Benchmark for TiCr2AlC2 (P63/mmc)

Lattice constant c. Calculations give 17.78 Å with r²SCAN and 17.68 Å with GGA-PBEsol. Measurements give 17.867 Å (295 K, powder X-ray diffraction).

Shear modulus. Calculations give 137.3 GPa with MACE-MPA-0 (machine-learned potential), 136 GPa with r²SCAN, 119.1 GPa with PET-OMat-S (machine-learned potential) and 140.5 GPa with GGA-PBEsol. Measurements give 133 GPa (ceramic).

Density. Calculations give 5.3 g/cm³ with GGA-PBEsol and 5.04 g/cm³ with r²SCAN. Experiment gives 5.04 g/cm³ (ceramic).

Young's modulus. Calculations give 338.2 GPa with MACE-MPA-0 (machine-learned potential), 320 GPa with r²SCAN, 336.2 GPa with GGA-PBEsol and 285.1 GPa with PET-OMat-S (machine-learned potential). Experiment gives 315 GPa (ceramic).

Lattice constant a. Calculations give 2.882 Å with GGA-PBEsol and 2.964 Å with r²SCAN. In the lab it is 2.926 Å (295 K, powder X-ray diffraction).